{"formula": "LaScB2O6", "sg": "R-3", "xc": "r²SCAN", "bulk modulus [GPa]": 144}
{"formula": "TiPbCa2Si2O10", "sg": "P-1", "xc": "HSE06", "calculated band gap [eV]": 3.93}
{"formula": "CaGaGeN3", "sg": "Cc", "case": "(110) surface", "xc": "r²SCAN", "remark": "may be polar", "surface energy [J/m2]": 1.51}
{"formula": "SnIn15MgK15O32", "sg": "Cm", "xc": "r²SCAN", "shear modulus [GPa]": 51, "Young's modulus [GPa]": 130}
{"formula": "copper(I) vanadate", "sg": "I-42m", "experimental value": "optical gap 1.17 eV (roughly, at an unstated temperature, by diffuse reflectance, on a powder)", "xc": "HSE06", "calculated band gap [eV]": 1.80}
{"formula": "Sn2ZnO5", "sg": "Cmcm", "xc": "HSE06", "calculated least direct gap [eV]": 2.97, "calculated band gap with spin-orbit coupling [eV]": 2.75}
{"formula": "Al3O4(OH)", "sg": "C2", "xc": "r²SCAN", "magnetic moment [μB/atom]": 0.00}
{"formula": "MoScSi62", "sg": "R3m", "xc": "HSE06", "calculated band gap [eV]": 0.77}